Calculated properties

Within PW91, In2Al2P3Sb [Amm2] (Ima2 order) (remark: doubtful: it includes the strain energy of another functional's geometry) is found to have a formation energy from the elements of -0.3 eV per atom.

C1 Ca2 Hg2 Te1 [P$\bar{6}$] was studied in GGA-PBE, where its formation energy from the elements equals 0.0 eV per atom.

Within GGA-PBE, rutile-type IrO$_2$ is found to have a frequency of the lowest Γ-point optical mode (negative values denote imaginary frequencies) of 174.7 cm-1.

KInSe2 [I-42d] was studied in AM05, where its calculated E$_g$ equals 1.5 eV. Experiment gives KInSe2 (C2/c) a band gap of 2.71 eV (film, UV/visible spectroscopy).

Ag1 Mo1 [Cmmm] (+1.6% biaxial strain in the (001) plane) was studied in GGA-PBEsol, where its longest Mo–neighbour distance in the first coordination sphere equals 3.457 Å and its strain component in the direction normal to (001) equals -1.439 %.

Within r²SCAN, Au1 Ga1 [Pnma] is found to have a DOS within ~0.2 eV of E$_F$ of 0.220 states/eV per atom.

Ba2 Mo1 O6 Ti1 [Fm$\bar{3}$m] was studied in GGA-PBE, where its density equals 6.410 g/cm^3, its mean NN distance equals 2.191 Å, its lattice constant a equals 8.109 Å and its mean distance between the barium site and the 12 closest atoms equals 2.867 Å.

Al7Ge2Si7 [P3m1] was studied in MACE-MPA-0 (machine-learned potential), where its C$_{44}$ equals 14.96 GPa, its Hill-averaged Poisson ratio equals 0.399, its longitudinal acoustic velocity (polycrystalline average) equals 5.548 km/s, its aggregate shear-wave velocity V$_S$ equals 2.275 km/s and its θ$_D$ from elastic constants equals 269.7 K.

Within GGA-PBE, Hf1 O6 Si1 Sn1 [P2] (on the lattice of SnGeSiO6) is found to have an average electron effective mass of 0.72 mₑ.

Fe1 Ni9 Pt2 [P4/mmm] (+1% uniaxial strain along [001]) was studied in LDA, where its DOS within ~0.4 eV of E$_F$ equals 1.402 states/eV per atom, its spin polarisation of the electronic states near the Fermi level equals -45.96 % and its maximum spin magnetic moment on a single atom equals 2.805 Bohr magnetons.

O8 Ta2 Ti1 V1 [Imm2] was studied in revTPSS, where its magnetic moment equals 0.2 μ_B/atom.

C2 Hf1 N3 Ti4 [R3m] was studied in vdW-DF2 (remark: doubtful: it includes the strain energy of another functional's geometry), where its formation energy from the elements equals -1.5 eV per atom.

Within GGA-PBE, Al3 Cu2 Ir1 [Fmm2] is found to have a volume of 14 Å³/atom.

Bi1 O2 Se2 Ta1 [Cmmm] was studied in MACE-MPA-0 (machine-learned potential), where its B$_0$ equals 88 GPa.

Within GGA-PBEsol, B2 Ga1 N4 Sc1 [Amm2] (+0.5% uniaxial strain along [010]) is found to have a longest B–neighbour distance in the first coordination sphere of 1.711 Å and an average transverse strain of -0.099 %.

Pd2TeSe3 [P21] was studied in r²SCAN, where its DOS within ~0.4 eV of E$_F$ equals 0.550 states/eV per atom.

Ti4VCN4 [R3m] was studied in PW91, where its DOS within ~0.2 eV of E$_F$ equals 0.466 states/eV per atom.

Within GGA-PBEsol, Fe [Im$\bar{3}$m] (started as bcc) is found to have a volume of 11 Å³/atom. Experiment gives Fe (Im-3m) a volume of 11.78 Å³/atom (diffraction).

Within LDA, BaSnN3 [Pm-3m] (at 1.5 GPa) is found to have a volume of 15 Å³/atom.

Sn2HfTiO6 [Amm2] was studied in revPBE, where its m$_h$* (harmonic average over directions) equals 0.502 mₑ.

Within MACE-MPA-0 (machine-learned potential), Fe2 O6 Pb1 Sr1 [P4/mmm] (remark: without LO-TO splitting) is found to have a top zone-centre optical mode of 453 cm-1.

Within r²SCAN, a sheet of PbBi2Te4 is found to have a calculated E$_g$ of 1.3 eV.

Within GGA-PBEsol, YSc2InN4 [Pmm2] (-2% biaxial strain in the (001) plane) is found to have an average electron effective mass of 0.24 mₑ.

Within GGA-PBE, Ta3Ru5B2 [P4/mbm] (-1.2% uniaxial strain along [110]) is found to have a DOS within ~0.4 eV of E$_F$ of 0.259 states/eV per atom, a strain energy per atom of 2.495 meV atom⁻¹ and a stress along the uniaxial loading direction (positive for tension) of -4.963 GPa.